Calculated properties

1. RuCuAl4 [P4/mmm], +0.75% biaxial strain in the (110) plane: PBE N(E) within ~0.2 eV of EF 0.350 states/eV per atom, strain energy 1.123 meV/atom, average in-plane stress (tensile positive) 1.430 GPa
2. Se₃As₂S₁₁ [P1̄], -1.6% axial strain in the [001] direction: PBE+D3(BJ) maximum first-shell bond length around arsenic 2.255 Å, strain averaged over the two transverse directions 0.223 %
3. Ru2GeSi [P21]: HSE06 (remark: doubtful: the step to a band edge, which was taken from another method's bands, may not hold here) calculated smallest direct gap 0.771 eV [observed: RuSi0.5Ge0.5 (alloy, P213): band gap = 0.2 eV (electrical transport)]
4. AlCo₂Nb [P4/mmm]: PBE N(E) within ~0.2 eV of EF 0.747 states/eV per atom, mean magnitude of the group velocity on the Fermi surface 3.778 10⁵ m/s, G_VRH 91.78 GPa, Young's modulus E in the Hill approximation 237.8 GPa, second-order elastic constant C11 305.4 GPa, second-order elastic constant C12 130.6 GPa
5. ZnHgS₂ [P3m1], under biaxial strain of -1.2% in the (0001) plane: PBEsol lowest zone-centre optic mode frequency (negative when imaginary) 34.31 cm^-1
6. In₂Ru₃Mn₃C₂ [P4mm]: PBE (remark: doubtful: it includes the strain energy of another functional's geometry) formation energy 0.02 eV/atom
7. HfAl₂SrO₆ [P4/mmm]: PBE volume 10.2 Å3/atom
8. AlScO₃ [R32], -2.4% axial strain in the [0001] direction: PBE volume 10.2 Å3/atom [observed: unstrained AlScO3 (Pnma): volume = 9.30 Å³/atom (293 K, diffraction)]